[DFT-HSE06] Al₃CoPtRh₃ [P4mm, No. 99]: lowest optical phonon at the zone centre (negative if imaginary) = 80.65 cm⁻¹
[DFT-r2SCAN] CoNiPt₆ [I4/mmm, No. 139]: formation energy = -0.11 eV per atom
[SCAN] Li₂MgS₄Si [I4̄2m, No. 121]: formation energy = -1.36 eV per atom
[WC] Al₄Co₁₀NiPt [Imm2, No. 44]: density of states within about 0.4 eV of the Fermi level = 1.196 states/eV per atom, spin polarisation near the Fermi level = -63.70 %, largest spin moment on one atom = 1.313 μB
[MACE-MPA-0 (machine-learned potential)] Cd₇Se₃Te₄ [R3m, No. 160]: formation energy = -0.54 eV per atom
[DFT-r2SCAN] Hg₂NiPd [P4/mmm, No. 123]: density = 14.19 g/cm³, mean distance to the nearest neighbour = 2.811 Å, lattice constant a = 4.233 Å, lattice constant c = 3.699 Å, mean distance from the Ni site to its 12 nearest neighbours = 2.872 Å
[EAM (force field)] AgAuPd₂Pt₇ [Cm, No. 8], biaxial ε_∥ = -0.5%, (010) plane: volume = 15.1 Å³ per atom
[DFT-r2SCAN] tin monosulfide [Cmcm, No. 63], lattice fixed to that of ZnS: calculated band gap = 0.00 eV; vs expt.: unstrained SnS (Pnma): band gap 1.01 eV (powder, diffuse reflectance spectroscopy)
[DFT-HSE06] Ba₂CuO₆W [I4/mmm, No. 139], biaxial ε_∥ = -1%, (001) plane: calculated band gap = 3.01 eV
[MS-PBEl] TiVSn2S8 [P2/m], +2% biaxial strain in the (001) plane: magnetic moment = 0.08 μB per atom
[DFT-r2SCAN] NaLi2Rh3S6 [R-3]: volume = 16.5 Å³ per atom
[rev-vdW-DF2] C₈Ge₇Si [R3m, No. 160], at 1 GPa: volume = 12.4 Å³ per atom